Computed values

| Compound | Space group | Case | Method | Remark | Result | measured |
|---|---|---|---|---|---|---|
| tetragonal ScBiAl2O6 | P4/mmm | - | r2SCAN | doubtful | harmonic mean of the directional hole effective masses 0.970 m_0 | - |
| tetragonal ordered W0.75Mo0.25O3 | I4mm | under an applied pressure of 4 GPa | PBEsol | - | atomic volume 13.6 Å3/atom | - |
| monoclinic Ga2NAs | Pm | - | PET-OMat-S (machine-learned potential) | - | ΔEf -0.13 eV atom⁻¹ | - |
| trigonal ordered Zr0.5Ti0.5S2 | P-3m1 | - | optB88-vdW | - | elastic stiffness constant C33 45.69 GPa; elastic stiffness constant C44 12.34 GPa; ν_VRH 0.228 | - |
| WMoN2 | R3 | - | MACE-MPA-0 (machine-learned potential) | - | shear modulus (VRH average) 223.6 GPa; aggregate Young's modulus Y (VRH) 574.6 GPa; elastic stiffness constant C11 713.0 GPa; elastic stiffness constant C12 331.8 GPa; elastic stiffness constant C13 243.7 GPa; elastic stiffness constant C33 955.8 GPa | - |
| monoclinic ordered Ga0.75Al0.25N | Pm | ε_[010] = -1.2%, uniaxial | vdW-DF-C09 | - | harmonic mean of the directional hole effective masses 0.516 m_0 | - |
| trigonal Pb3ZnV2O9 | P-3m1 | - | r2SCAN | - | magnetic moment 0.00 μB per atom | - |
| trigonal Ag2AuSn | P3m1 | biaxially strained by +1.5% in the (0001) plane | PBEsol | - | density of electronic states g(E) within roughly 0.2 eV on either side of the Fermi level 0.322 states/eV per atom; Fermi-surface average of vF 10.32 10⁵ m/s; E(ε) − E(0) 2.151 meV atom⁻¹; half-trace of the in-plane stress tensor (compression negative) 1.327 GPa | - |
| sinoite (Si2N2O) | - | biaxially strained by -2% in the (001) plane | LDA | - | unit-cell parameter a 8.687 Å; b-axis length 5.375 Å; unit cell dimension c 4.851 Å; calculated density 2.938 g/cm³; mean NN distance 1.652 Å; minimum distance from N to its nearest neighbors 1.710 Å | Si2N2O (Cmc21): a = 8.872, b = 5.492, c = 4.849 Å (diffraction, on the paper's own axes); unstrained Si2N2O (orthorhombic, Cmc21): density = 2.81 g/cm³ (theoretical density) |
| Ni2Te3O8 | C2/c | - | PBE+U | - | atomic volume 14.7 Å3/atom | - |
| tetragonal Ba2GaTaO6 | P4/mmm | biaxially strained by -1.2% in the (100) plane | r2SCAN | without LO-TO splitting | maximum zone-center phonon frequency (no LO-TO splitting) 732 cm^-1 | - |
| monoclinic ordered Si0.5Ge0.5 | P2_1/m | - | HSE06 | - | theoretical E_gap 1.07 eV | Si0.5Ge0.5 (alloy, amorphous): optical gap = 1.45 eV (film, hydrogenated a-Si,Ge:H, about 50 at.% Ge, glow discharge, Tauc plot) |
| AlGaV2Se8 | C2 | - | PBE | doubtful: the gap is so narrow that the bands may be crossed or inverted | theoretical E_gap 0.14 eV | - |
| Al3B3N4P2 | P3m1 | - | revTPSS | - | density of electronic states g(E) within roughly 0.4 eV on either side of the Fermi level 0.138 states/eV per atom | - |
| orthorhombic Sr2Mn2O5 | Pbam | spin-polarized, FM | PBEsol+U | - | magnetic moment 0.89 μB per atom | - |
| RuO4 | C2/c | at 6 GPa | r2SCAN+rVV10 | - | atomic volume 12.0 Å3/atom | - |
| rhombohedral Ti5C2N3 | R-3m | biaxially strained by +1% in the (0001) plane | GFN1-xTB (tight binding) | - | E(ε) − E(0) 2.871 meV atom⁻¹; half-trace of the in-plane stress tensor (compression negative) 4.248 GPa | - |
| InP | - | ε_[001] = +2.4%, uniaxial | PBE+D3(BJ) | - | atomic volume 25.8 Å3/atom | unstrained InP (F-43m): volume = 25.27 Å³/atom (diffraction) |
| Li4GeO4 | P-1 | - | rigid-ion Morse (force field) | - | shear modulus (VRH average) 33.05 GPa; aggregate Young's modulus Y (VRH) 85.56 GPa; ν_VRH 0.294; vL (polycrystal) 6.196 km s⁻¹; shear sound speed (polycrystalline) 3.345 km s⁻¹; Debye temperature from elastic constants 511.4 K | - |
| wurtzite MgTe | - | - | PBE | - | unit-cell parameter a 4.608 Å; unit cell dimension c 7.501 Å; calculated density 3.658 g/cm³; mean NN distance 2.817 Å; minimum distance from Mg to its nearest neighbors 2.817 Å; longest Mg bond length in the first coordination shell 2.823 Å | a = 4.54, c = 7.39 Å (wurtzite, 298 K), density = 3.86 g/cm³ (hexagonal) |
| MnCoAl2 | P4/mmm | - | PET-OMat-S (machine-learned potential) | - | ΔEf -0.41 eV atom⁻¹ | - |
| orthorhombic GaAlNP | Pmm2 | - | PET-MAD-S 1.6 (machine-learned potential) | - | lowest zone-center optical phonon frequency (negative if imaginary) 162.4 cm^-1 | - |
| TaVC2 | R-3m | - | revPBE | - | density of electronic states g(E) within roughly 0.2 eV on either side of the Fermi level 0.418 states/eV per atom; Fermi-surface average of vF 4.829 10⁵ m/s | - |
| NbTaO4 | Pmn21 | - | r2SCAN+rVV10 | - | density of electronic states g(E) within roughly 0.4 eV on either side of the Fermi level 0.414 states/eV per atom | - |
| tetragonal Sc2O2S | I4/mmm | - | RPBE | without LO-TO splitting | maximum zone-center phonon frequency (no LO-TO splitting) 589 cm^-1 | - |
| tetragonal K2ZrMoS6 | P4/mmm | under an applied pressure of 6 GPa | SCAN | - | atomic volume 21.8 Å3/atom | - |
| trigonal Hf4ZrS2Se8 | P-3m1 | under an applied pressure of 4.5 GPa | PBE+D3(BJ) | - | atomic volume 21.6 Å3/atom | - |
| WMoS4 | - | sheet, +0.75% biaxial strain in its plane | RPBE | - | E_vac − E_CBM 4.05 eV | - |
| LiLuO2 | R-3m | - | PBEsol | - | ΔEf -2.95 eV atom⁻¹ | - |
| tetragonal Sr2ZrTiO6 | P4/mmm | ordering with P4/mmm symmetry, 33% of pairs unlike | WC | doubtful: it includes the strain energy of another functional's geometry | ΔE vs. Fm-3m order 19.89 meV atom⁻¹ | - |
| α-Si3N4 | - | biaxially strained by -2.4% in the (10-10) plane | PBE | - | atomic volume 10.3 Å3/atom | unstrained Si3N4 (P31c): volume = 10.49 Å³/atom (diffraction) |
| TaCr3Si4 | R3 | - | MACE-MPA-0 (machine-learned potential) | - | lowest zone-center optical phonon frequency (negative if imaginary) 108.0 cm^-1 | - |